First-principles data

compound & space group & system & experiment & functional & remark & result \\
\hline
TaSiGe2 & P-4m2, #115 & - & - & PET-OMat-S (machine-learned potential) & - & volume 23.4 Å³/atom \\
Ag2GeS3 & Cmc21 & - & band gap = 2.04 eV (powder, UV-vis diffuse reflectance) & v2-sregTM & - & calculated widest gap near the Fermi level 0.860 eV; calculated gap between filled and empty levels 0.860 eV \\
Rb2MgCdF6(110) & Fm-3m, #225 & 6.0-Å-thick slab & - & r2SCAN & - & electron affinity 3.59 eV \\
YAlSi & P31m, #157 & neutral Si_Al, 54-atom simulation cell & - & HSE06 & - & density of states within about 0.4 eV of the Fermi level 0.333 states/eV per atom \\
MgTeMoO6 & P21212, #18 & 2D sheet, 1L & - & HISS+SOC & - & ionization energy 9.35 eV \\
Au7Bi & Fm-3m, #225 & Sn_Bi, 1 out of 4 & - & OFR2 & - & density of states within about 0.4 eV of the Fermi level 0.338 states/eV per atom \\
O2I & P21/c & neutral O vacancy (site 1 of 4), 24-atom cell, O-rich & - & SevenNet-l3i5+D3(BJ) (machine-learned potential) & - & formation energy 1.40 eV \\
Y5Si3 & P63/mcm & - & a = 8.41, c = 6.344 Å & r2SCAN & - & lattice constant a 8.455 Å; lattice constant c 6.401 Å \\
Ti5Ru4Pd & P4/mmm & (101) surface, 9.0 Å film & - & PBEsol & - & work function 3.93 eV \\
TaNbAsP & Cm, #8 & - & - & r2SCAN & - & formation energy -0.88 eV/atom \\
Ti2RuSi2 & P4/mbm, #127 & - & - & N12 & doubtful: it includes the strain energy of another functional's geometry & formation energy -1.01 eV/atom \\
CdZn4S2Te3 & Cm, #8 & - & - & r2SCAN & - & formation energy -0.69 eV/atom \\
pyrochlore indium digermanate & - & Ga_Ge, 1 out of 8 & - & PBEsol & - & net spin moment of the cell 0.978 μB; largest spin moment on one atom 0.067 μB \\
trinickel nitride(11-20) & P6322, #182 & 4.5-Å-thick slab & - & HSE06 & - & density of states within about 0.2 eV of the Fermi level 0.493 states/eV per atom \\
Sc3FeSi3 & C2/m, #12 & Ta_Sc (10-fold site), 1 out of 18 & - & OFR2 & doubtful: it includes the strain energy of another functional's geometry & substitution energy 0.78 eV \\
Sn2HgS3 & I4/mmm & (001) surface, 17.7 Å film & - & SevenNet-l3i5 (machine-learned potential) & - & surface energy 0.10 J/m2 \\
Ti4CuGaN2 & P-6m2, #187 & Mn_Cu, 1 out of 4 & - & HSE06 & - & substitution energy -0.08 eV \\
IrRh2Zn(100) & I-4m2, #119 & 7.6-Å-thick slab & - & r2SCAN+SOC & - & density of states within about 0.2 eV of the Fermi level 0.942 states/eV per atom \\
SrLaTi2O6 & I-42m, #121 & - & - & PBEsol & - & density of states within about 0.4 eV of the Fermi level 0.284 states/eV per atom \\
Cu2GeS2Se & Imm2, #44 & Sn_Ge, 1 out of 5 & - & WC & - & density of states within about 0.4 eV of the Fermi level 0.093 states/eV per atom \\
Al2TaNbO8 & Cm, #8 & neutral V_Al (site 1 of 2), 36-atom simulation cell & - & HSE06 & - & mean outward shift of the defect site's first shell of neighbours 0.150 Å; largest shift of a host atom 0.285 Å \\
IrCu3(100) & P4/nmm, #129 & 8.0-Å-thick slab & - & SG4 & - & density of states within about 0.2 eV of the Fermi level 0.635 states/eV per atom \\
Ba3TcO6 & C2/m, #12 & - & - & PBEsol & - & volume 16.2 Å³/atom \\
Cd3Zn2S4Te & Imm2 & neutral Cd vacancy (site 3 of 3), 30-atom cell, from the pure elements & - & LDA & doubtful: it includes the strain energy of another functional's geometry & formation energy 3.88 eV \\